DFT results

[DFT-PBE] BaCaRu2O6 in P4/mmm, on the lattice of BaPbRu2O6: mean NN distance = 2.154 Å, average distance from the Ca site to its 12 nearest neighbors = 2.776 Å
[PET-OMAD-S (machine-learned potential)] Ga2InAs3 in I-4m2, -1.2% isotropic strain within the (001) plane (remark: without LO-TO splitting): maximum zone-center phonon frequency (no LO-TO splitting) = 251 1/cm
[HSE06@PBE] SnSi4Ge5 in I-4, uniaxial [100] strain of -1%: computed Eg^dir = 1.686 eV
[PBE+D3(BJ)] delta-GaSe in P6_3mc, +4.5% isotropic strain within the (0001) plane: (0001) out-of-plane strain = -3.140 %
[PBE+D3(BJ)] B4N3As in P-6m2: direction-averaged hole mass mh (harmonic mean) = 0.084 mₑ
[DFT-PBE] Ta2YLaO8 in P2: cell volume per atom = 13 Å3/atom
[PET-MAD-S 1.6 (machine-learned potential)] Ta4CN in P312: formation energy from the elements = -0.9 eV per atom
[DFT-PBEsol] HfTi2CN2 in I4/mmm: D(E) averaged from about 0.2 eV below to about 0.2 eV above EF = 0.377 states/eV per atom
[HSE06+D3(BJ)] Mg3SeTe2 in Imm2, uniaxial [100] strain of -1.5%: computed electronic band gap = 2.9 eV
[DFT (r2SCAN)] Ni5Ge3 in C2/c: computed electronic band gap = 0.0 eV
[rVV10] ScYSi2O7 in C2: average electron effective mass = 1.82 mₑ
[DFT (r2SCAN)] Cd6S3Se2Te in Cm: computed Eg^dir = 0.968 eV
[DFT (r2SCAN)] Al5InN6 in P4/mmm: lattice parameter along the a axis = 2.961 Å, lattice parameter c = 12.52 Å, ρ = 5.052 g/cc, mean NN distance = 1.988 Å
[DFT (r2SCAN)] Na2GeO3 in Cmc21, -1.5% biaxial strain in the (001) plane: cell volume per atom = 13 Å3/atom; vs observed: unstrained Na2GeO3 (Cmc21): volume 13.83 Å³/atom (diffraction)
[DFT (r2SCAN)] marcasite-type OsP2, uniaxial [100] strain of +1% (remark: without LO-TO splitting): maximum zone-center phonon frequency (no LO-TO splitting) = 535 1/cm
[PBE+U] MnY4O7 in C2/m: lattice parameter along the a axis = 12.66 Å, length of lattice vector b = 3.945 Å, lattice parameter c = 8.976 Å, conventional unit cell angle β = 133.0 °